r²SCAN gives the (10-10) surface plane of hexagonal NiPo [P6_3/mmc] (3.6 Å film) a mean distance to the nearest neighbour of 2.685 Å, a distance between the film's outermost nuclei of 2.108 Å and a shortest distance between two atoms of 2.677 Å.
PBEsol gives the (0001) surface plane of rhombohedral MgCu2Zn4 [R-3m] (12.4 Å film) a work function of 3.98 eV.
LDA gives trigonal SrPt2O6 [P-31m] a density of states within about 0.4 eV of the Fermi level of 0.807 states/eV per atom.
Hartree-Fock gives the As_O defect (1-fold site) in tetragonal PbTiO3 [P4mm] (1 in 18) (remark: doubtful: the cell isn't fully relaxed) a net spin moment of the cell of 1 μB and a largest spin moment on one atom of 0.458 μB.
PBEsol predicts that a slab cut parallel to the (010) plane of Y3FeAg (about 8 Å thick (on the ordered crystal's own axes), with Cu for the outermost Ag) has a density of states within about 0.2 eV of the Fermi level of 1.027 states/eV per atom, a spin polarisation near the Fermi level of -1.73 % and a largest spin moment on one atom of 0.312 μB.
AM05 predicts that the (001) surface plane of monoclinic Au2Ag8In [C2/m] (12.5 Å film) (remark: doubtful: it includes the strain energy of another functional's geometry) has a surface energy of 1.33 J/m².
PBEsol gives the (100) surface plane of tetragonal LaRuSn3 [I4mm] (4.7 Å film) (remark: doubtful) a density of states within about 0.2 eV of the Fermi level of 0.562 states/eV per atom.
When Co2B (I4/mcm) is measured, the ordered moment is 0.764 μB (for Co, saturation magnetization). HSE06 predicts that tetragonal Co2B [I4/mcm] has a density of states within about 0.4 eV of the Fermi level of 0.228 states/eV per atom, a spin polarisation near the Fermi level of -26.24 % and a largest spin moment on one atom of 1.653 μB.